DFT results

| Formula | Space group | Case | experimental value | Method | Average volume per atom [Å³ per atom] |
|---|---|---|---|---|---|
| Ta$_{5}$Ga$_{6}$ | Cmmm, #65 | at a pressure of 5 GPa | - | PET-OMat-S (machine-learned potential) | 16.0 |
| C$_{2}$H$_{6}$N$_{10}$O$_{2}$ | P-1, #2 | +1% (001) biaxial strain | unstrained C2H6N10O2 (P-1): volume = 8.73 Å³/atom (153 K, diffraction) | r²SCAN+D4 | 8.9 |
| Sc$_{6}$ZnS$_{2}$ | P-62c, #190 | - | - | PBEsol | 18.4 |
| Mo$_{3}$Ir$_{2}$ | P4/mmm, #123 | - | - | r2SCAN | 15.1 |
| Mn$_{2}$Fe$_{3}$Sn$_{3}$ | Pmmm, #47 | - | - | PBEsol | 14.7 |
| Hf$_{3}$TaC$_{2}$N$_{2}$ | R-3m, #166 | - | - | PET-OMat-S (machine-learned potential) | 11.8 |
| PbH3Br | Cmc21 | at 2.5 GPa | - | rVV10 | 16.8 |
| Pb$_{4}$BiSbBr$_{2}$ | Cmmm, #65 | - | - | r2SCAN | 33.8 |